Computed values

Heusler Ni₂NbGa by r2SCAN-L -> cell parameter a 5.963 Å; vs measured: a = 5.956 Å (experimental value quoted from Waki et al.)
Ti₂CS MAX phase by r2SCAN+D3 -> cell parameter a 3.185 Å, c lattice constant 11.165 Å; vs measured: a = 3.21, c = 11.22 Å (MAX phase)
rock-salt NiO, cell and ions relaxed in r2SCAN+rVV10 by HSE06 (remark: on the structure from r²SCAN+rVV10, of the electrons alone, at long wavelengths) -> RI 2.26, refractive index anisotropy (Δn) 0.000; vs measured: refractive index 2.37 (at 671 nm), size of the birefringence 0.003 (at 590 nm, thin layer, single antiferromagnetic domain below Néel temperature, optic axis [111], approximate)
dolerophanite (Cu₂O(SO₄)) by r²SCAN -> μ_spin(Cu) 0.66 μB; vs measured: ordered moment 0.86 μB (monoclinic dolerophanite, for Cu, 1.5 K, neutron powder diffraction)
B33 ZrNi in Cmcm by r2SCAN-L -> cell parameter a 3.297 Å, unit cell dimension b 10.007 Å, c lattice constant 4.058 Å; vs measured: a = 3.262, b = 9.972, c = 4.103 Å (orthorhombic Cmcm, 300 K, powder XRD, on the paper's own axes)
Ba6Ge25 in P4132 by LDA -> cell parameter a 14.341 Å; vs measured: a = 14.563 Å (298 K, XRD)
AlB2-type ErSi₂ by B3LYP -> cell parameter a 4.095 Å, c lattice constant 3.980 Å; vs measured: a = 3.79, c = 4.085 Å (AlB2 type)
Be₄B in P4/nmm by PBEsol -> bulk modulus 141 GPa; vs measured: bulk modulus 132 GPa (ceramic, contains BeO and BeB2 impurities, some porosity)
Yb2CdS4 in Fd-3m by r2SCAN0 -> cell parameter a 11.093 Å; vs measured: a = 11.04 Å (spinel)
alpha-CuN₃ by r²SCAN -> theoretical Eg (direct) 1.38 eV; vs measured: band gap 4.17 eV
tetragonal AgGaS₂ by r²SCAN -> atomic volume 22 Å^3/atom; vs measured: volume 21.30 Å³/atom (diffraction)
Yb in Fm3̄m by r2SCAN+D3 -> atomic volume 34 Å^3/atom; vs measured: Yb (P63/mmc): volume 41.63 Å³/atom (diffraction)